Task: estimate the r2SCAN+rVV10 result for Cs$_{2}$RbPd$_{3}$In$_{5}$ (space group P$\bar{6}$m2, #187).
Answer: V/N 41.3 A^3/atom

Q: What does r2SCAN meta-GGA give for V$_{6}$SiC$_{4}$ (space group Cmcm, #63)?
A: The V/N is 10.2 A^3/atom.

Task: estimate the r2SCAN meta-GGA result for TiMoC$_{2}$ (space group R$\bar{3}$m, #166).
Answer: V/N 10.2 A^3/atom

Task: estimate the r2SCAN+rVV10 result for Bi$_{15}$MoAs$_{8}$S$_{12}$ (space group P3m1, #156).
Answer: V/N 25.8 A^3/atom

Q: What does r2SCAN meta-GGA give for Ca$_{2}$IrO$_{4}$ (space group P$\bar{6}$2m, #189)?
A: The V/N is 12.0 A^3/atom.
In the lab, it shows a volume of 11.70 Å³/atom (diffraction).

Q: What does r2SCAN meta-GGA give for BaCuSi (space group P6$_{3}$/mmc, #194)?
A: The V/N is 25.1 A^3/atom.

Q: What does r2SCAN meta-GGA give for ordered SnSe$_{0.75}$S$_{1.25}$ (space group R3m, #160)?
A: The V/N is 25.0 A^3/atom.

Task: estimate the r2SCAN+rVV10 result for Ba2MnCu2 (space group P3m1).
Answer: V/N 30.4 A^3/atom

Task: estimate the r2SCAN meta-GGA result for LuCuS$_{2}$ (space group P2/m, #10).
Answer: V/N 19.6 A^3/atom
In the lab, LuCuS2 (Pnma) shows a volume of 20.06 Å³/atom (diffraction).

Task: estimate the r2SCAN meta-GGA result for Ca$_{16}$Pt$_{7}$ (space group Fm$\bar{3}$m, #225).
Answer: V/N 29.5 A^3/atom

Task: estimate the r2SCAN+rVV10 result for KCuRh2Se4 (space group R3m).
Answer: V/N 20.5 A^3/atom

Task: estimate the HSE06 hybrid DFT result for Ba4SnTe5 (space group I4).
Answer: V/N 41.9 A^3/atom